Calculated properties

wurtzite LiF by CHGNet 0.3.0 (machine-learned potential) (remark: without LO-TO splitting) -> ω_max(Γ) 449 cm^-1 [measured: LiF (Fm-3m): highest zone-centre phonon 305.2 cm⁻¹]
In5GaN3As3 in Cm, no. 8 by DFT (PBEsol) -> near-Fermi-level density of states (DOS, window half-width ≈ 0.4 eV) 0.075 states/eV per atom
CoRhNiAl3 in P4mm, no. 99, at the lattice parameters of IrRhNiAl3 by DFT-LDA -> net spin moment 0.07 μB per atom
Mo3Fe3Al2 in R-3m, no. 166 by DFT (PBEsol) -> net spin moment 0.22 μB per atom